Calculated properties

- cubic zirconium(IV) carbide: rSCAN volume 13.0 Å³ per atom; vs lab value: volume 12.98 Å³/atom (298 K, diffraction)
- scandium copper gallium oxide (ScCu2GaO4) [No. 164], at 6 GPa: r2SCAN meta-GGA (remark: doubtful) hole mass (harmonic mean over directions) 1.001 m_e
- delta-WN [P-6m2]: DFT (PBEsol) volume 10.1 Å³ per atom; vs lab value: volume 10.23 Å³/atom (diffraction)
- tungsten molybdenum nitride (WMoN2) [No. 51]: PET-OMat-S (machine-learned potential) formation energy -0.38 eV per atom
- In3P2Sb [No. 156]: PBE+D4 lowest optical phonon at the zone centre (negative if imaginary) 32.19 cm⁻¹
- GaBP2 [No. 160], +1.6% biaxial strain in the (0001) plane: WC theoretical band gap 0.58 eV
- HgGeN2 [No. 156]: DFT (PBEsol) density 9.110 g/cm³, mean distance to the nearest neighbour 1.943 Å, lattice constant a 3.272 Å, lattice constant c 5.923 Å, mean distance from the Hg site to its 4 nearest neighbours 2.243 Å
- inverse spinel cadmium indium oxide [No. 74], +1.5% biaxial strain in the (001) plane, other dimensions held: DFT (PBEsol) mean in-plane stress, positive in tension 4.318 GPa
- hcp metallic silver [No. 194]: DFT (PBE) lowest optical phonon at the zone centre (negative if imaginary) 65.04 cm⁻¹
- In2AsP [P-4m2]: DFT (PBE) volume 28.0 Å³ per atom
- molybdenum vanadium nitride (MoVN2) [No. 25]: DFT (PBEsol) formation energy -0.99 eV per atom
- Pt-Ag compound Pt3Ag [No. 221]: RPBE mean Fermi velocity 4.414 10⁵ m/s